[r2SCAN meta-GGA] Re3Ni (#194): modulus of rigidity (G) = 189 GPa, Young's modulus of elasticity = 483 GPa
[r²SCAN+U] Sr3UO6 (P21/c): modulus of rigidity (G) = 45 GPa, Young's modulus of elasticity = 118 GPa
[r2SCAN meta-GGA] hafnium dinitride (#205): modulus of rigidity (G) = 116 GPa, Young's modulus of elasticity = 302 GPa
[r2SCAN meta-GGA] Y3AuO (#63): modulus of rigidity (G) = 43 GPa, Young's modulus of elasticity = 111 GPa
[r2SCAN meta-GGA] Bi2SeS2 (#62): modulus of rigidity (G) = 12 GPa, Young's modulus of elasticity = 32 GPa
[r2SCAN meta-GGA] NiTi2O5 (#63): modulus of rigidity (G) = 74 GPa, Young's modulus of elasticity = 196 GPa
[r2SCAN meta-GGA] ScNb3O6 (R32): modulus of rigidity (G) = 98 GPa, Young's modulus of elasticity = 249 GPa
[r2SCAN meta-GGA] Ni3ZnAl2 (#164): modulus of rigidity (G) = 64 GPa, Young's modulus of elasticity = 170 GPa
[r2SCAN meta-GGA] BeAl2SiO6 (#2): modulus of rigidity (G) = 140 GPa, Young's modulus of elasticity = 344 GPa
[r2SCAN meta-GGA] CrNiAl2 (#123): modulus of rigidity (G) = 77 GPa, Young's modulus of elasticity = 191 GPa
[r2SCAN meta-GGA] Hf3ZrC4 (#65): modulus of rigidity (G) = 190 GPa, Young's modulus of elasticity = 451 GPa
[r²SCAN+U] Fe2O3 (I41/amd): modulus of rigidity (G) = 61 GPa, Young's modulus of elasticity = 163 GPa [measured: Fe2O3 (R-3c): Young's modulus = 228 GPa (298 K); Fe2O3 (hematite, R-3c): shear modulus = 91 GPa (298 K, isotropic average)]
[r2SCAN meta-GGA] ZrSi2-type hafnium disilicide: modulus of rigidity (G) = 102 GPa, Young's modulus of elasticity = 245 GPa
[r2SCAN meta-GGA] V3Co3O (#227): modulus of rigidity (G) = 102 GPa, Young's modulus of elasticity = 266 GPa
[r2SCAN meta-GGA] Li4CuZnSi2 (#115): modulus of rigidity (G) = 56 GPa, Young's modulus of elasticity = 131 GPa
[r²SCAN+U] calcium pyrovanadate (#12): modulus of rigidity (G) = 32 GPa, Young's modulus of elasticity = 84 GPa
[DFT (PBEsol)] NaV2Te4 (#12): modulus of rigidity (G) = 16 GPa, Young's modulus of elasticity = 41 GPa
[r2SCAN meta-GGA] Ni4BeSi (#99): modulus of rigidity (G) = 97 GPa, Young's modulus of elasticity = 253 GPa
[r2SCAN meta-GGA] In4Al3P7 (#44): modulus of rigidity (G) = 41 GPa, Young's modulus of elasticity = 104 GPa
[r2SCAN meta-GGA] LiNi3B2 (#180): modulus of rigidity (G) = 84 GPa, Young's modulus of elasticity = 221 GPa
[r2SCAN meta-GGA] dicalcium diborate (#14): modulus of rigidity (G) = 36 GPa, Young's modulus of elasticity = 96 GPa
[r²SCAN+rVV10] Th(TeO3)2 (P21/c): modulus of rigidity (G) = 33 GPa, Young's modulus of elasticity = 81 GPa
[r²SCAN+U] Cs2Cu2W3O12 (#19): modulus of rigidity (G) = 18 GPa, Young's modulus of elasticity = 46 GPa
[r²SCAN+D4] HfO(SeO3) (#15): modulus of rigidity (G) = 28 GPa, Young's modulus of elasticity = 65 GPa